Computed values

According to HSE06, PbGeSi14 (#111) (+1.6% [001] uniaxial strain) has a calculated smallest direct gap of 0.548 eV. At the GW (G0W0@PBE) level, GeC5 (#156) shows a calculated smallest direct gap of 3.637 eV. According to r2SCAN+rVV10, ordered In0.5Ga0.5S0.5Se0.5 (#187) (at a pressure of 4 GPa) has a calculated smallest direct gap of 1.205 eV. At the PBEsol level, LiAlHf2O6 (#25) shows a calculated smallest direct gap of 2.616 eV. At the PBE level, Y2CdZrO6 (P21/c) (+1.5% uniaxial strain along [100]) shows a calculated smallest direct gap of 1.961 eV. According to HSE06@PBE, boron monophosphide (#166) has a calculated smallest direct gap of 3.305 eV. In experiments on BP (F-43m), the smallest direct gap is 4.25 eV (film, photo- and electroreflectance). According to HSE06, GeSi3C4 (P3m1) has a calculated smallest direct gap of 4.334 eV. According to LDA, hexagonal LiO (P63/mmc) has a calculated smallest direct gap of 2.132 eV. Measurements on LiO (P63/mmc) find an optical gap of 3.0 eV (powder, 295 K, UV/Vis diffuse reflectance). At the PBEsol level, GeBi4Te7 (P-3m1) shows a calculated smallest direct gap of 0.367 eV. In experiments on it, the band gap is 0.22 eV (0 K, intrinsic conductivity against temperature). At the HSE06 level, ordered AlSe0.75S0.25 (#156) (+1% [11-20] uniaxial strain) shows a calculated smallest direct gap of 3.002 eV. At the HSE06 level, yttrium orthotantalate (#115) shows a calculated smallest direct gap of 4.221 eV. In experiments on YTaO4 (C2/c), the band gap is 5.0 eV (transmittance). According to mBJ, Hf4CoIr3Sb4 (P-43m) (+1.5% uniaxial strain along [111]) has a calculated smallest direct gap of 1.189 eV. At the rSCAN level, Sn2HfZrO6 (P4mm) shows a calculated smallest direct gap of 2.389 eV. According to LDA, SrZrO2Se (#123) (same cell size and shape as SrZrO2S) has a calculated smallest direct gap of 1.885 eV. According to RPBE+D3, a sheet of AgBiCl4 has a calculated smallest direct gap of 1.770 eV. At the PBEsol level, ordered Sn0.25Ge0.25Si0.5O2 (#35) (biaxial ε∥ = +1.6%, (100) plane) shows a calculated smallest direct gap of 2.061 eV.